Computed values

Co4Al3Si (space group R3, No. 146) by PET-OMat-S (machine-learned potential) => atomic volume 11.7 Å³ per atom
C20H16Br2 (space group P-1, No. 2) by HSE06+D3 => atomic volume 10.7 Å³ per atom [measured: volume 10.60 Å³/atom (133 K, diffraction)]
Cd2Hg3S2Te3 (space group Cm, No. 8) by Stillinger-Weber (force field) => atomic volume 29.9 Å³ per atom
η2-AlCu, biaxial ε∥ = +2.25%, (001) plane by PET-OMat-S (machine-learned potential) => atomic volume 14.4 Å³ per atom [measured: unstrained AlCu (C2/m): volume 14.03 Å³/atom (diffraction)]
BaV3O8 (space group C2/m, No. 12) by DFT-r2SCAN => atomic volume 15.1 Å³ per atom
Pd6In2SnSb (space group P-6m2, No. 187) by PET-OMat-S (machine-learned potential) => atomic volume 19.4 Å³ per atom
Cd2Zn4S2TeSe3 (space group Cm, No. 8), +2% strain applied along the [001] axis by DFT-HSE06 => atomic volume 25.0 Å³ per atom
In2Al5P5As2 (space group R3m, No. 160) by DFT-r2SCAN => atomic volume 22.6 Å³ per atom
K2PdF3Br (space group Amm2, No. 38) by DFT-PBEsol => atomic volume 19.9 Å³ per atom
Cu3CaTe4 (space group P-43m) by SevenNet-l3i5 (machine-learned potential) => atomic volume 26.6 Å³ per atom
ordered PtIn0.75Al0.25 (space group I4/mmm, No. 139) by DFT-r2SCAN => atomic volume 16.9 Å³ per atom
Mo3Pt2NiSi3 (space group P3m1, No. 156) by BEEF-vdW => atomic volume 16.6 Å³ per atom
Ti7Ni6 (space group R-3m, No. 166) by SevenNet-l3i5 (machine-learned potential) => atomic volume 13.6 Å³ per atom
rhombohedral ScCuO2, biaxial ε∥ = +4.5%, (0001) plane by TPSS => atomic volume 13.8 Å³ per atom [measured: unstrained ScCuO2 (R-3m): volume 12.75 Å³/atom (diffraction)]
HgTe (space group P3221) by PET-OMAD-S+D3(BJ) (machine-learned potential) => atomic volume 27.6 Å³ per atom [measured: HgTe (F-43m): volume 34.01 Å³/atom (diffraction)]
Sb4Te3 (space group R-3m) by DFT-PBEsol => atomic volume 31.0 Å³ per atom